DFT results

formula; symmetry; case; method; remark; result; measured
BeZn4Te5; #82; on the lattice of BeCd4Te5; r²SCAN; -; calculated minimum direct band gap 1.362 eV; -
C2H2N6O4; P21/c; at 4.5 GPa; HSE06+D3(BJ); -; calculated minimum direct band gap 4.686 eV; -
C8H6N2O2Te4; #2; +2% biaxial strain in the (010) plane; HSEsol; doubtful: the k-mesh, or the interpolation on it, may be too coarse; calculated minimum direct band gap 0.320 eV; -
CsAu; #221; at 2 GPa; PBE0@PBE; -; calculated minimum direct band gap 1.815 eV; -
BaLa2PdO5; #127; -; rSCAN; -; calculated minimum direct band gap 2.813 eV; -
XeCl4; I4/m; at 4 GPa; r2SCAN+D3(BJ); -; calculated minimum direct band gap 1.763 eV; -
ordered AlAs0.75Sb0.25; #160; -2% uniaxial strain along [0001]; N12; -; calculated minimum direct band gap 0.873 eV; -
C24Cl16N2; #14; -; DD-r2SCANH; -; calculated minimum direct band gap 3.091 eV; -
Hg2Zn5S5Se2; #160; -; HSE; -; calculated minimum direct band gap 1.708 eV; -
CuScS2; #115; on the lattice of CuInS2; r²SCAN; -; calculated minimum direct band gap 1.905 eV; unstrained CuScS2 (P3m1): smallest direct gap = 2.3 eV (optical absorption)
ordered AlP0.5Sb0.5; #156; -; r²SCAN; -; calculated minimum direct band gap 0.693 eV; -
LiH; P63/mmc; -; HSE; -; calculated minimum direct band gap 4.093 eV; -
Cu2CdGeTe4; #82; -1.5% biaxial strain in the (001) plane; HSEsol; -; calculated minimum direct band gap 0.448 eV; -
KLiZnS2; #119; -; PBEsol0; -; calculated minimum direct band gap 4.370 eV; -
La2Hf2O5Se2; I4/mmm; +0.75% biaxial strain in the (001) plane; HSE; -; calculated minimum direct band gap 2.897 eV; -
CaAl2SnO6; #164; -; r2SCAN+D3(BJ); -; calculated minimum direct band gap 1.222 eV; -
SnO; #186; on the lattice of PbO; SOGGA; -; calculated minimum direct band gap 1.684 eV; unstrained SnO (P4/nmm): smallest direct gap = 2.27 eV
C16H8Br2As2O2; P21/c; -; r2SCAN+rVV10; doubtful: the cells may differ in a second way, such as a distortion that only some of them made, so their differences needn't come from the stated change; calculated minimum direct band gap 0.744 eV; -
CH3SiNO; Pnma; on the lattice of CH3GeNO; r2SCANh+SOC; -; calculated minimum direct band gap 7.057 eV; -
BiInS3; R3m; on the lattice of BiInSe3; HSE06+D3; -; calculated minimum direct band gap 1.983 eV; BiInS3 (Pnma): band gap = 1.3 eV (film, 500 nm, optical absorption)
alpha-AgGaO2; R-3m; -; HSE; -; calculated minimum direct band gap 3.456 eV; AgGaO2 (β, cristobalite structure, Pna21): band gap = 2.18 eV
ZnPtF6; #148; on the lattice of NiPtF6; vdW-DF-C09; -; calculated minimum direct band gap 2.240 eV; -
Ba2Li2STeF2; #99; -; B3LYP; -; "calculated minimum direct band gap 4.066 eV; median ħω of optical transitions 7.633 eV"; -
TiSn2S4Se2; #8; -; r2SCAN+D3(BJ); -; calculated minimum direct band gap 0.949 eV; -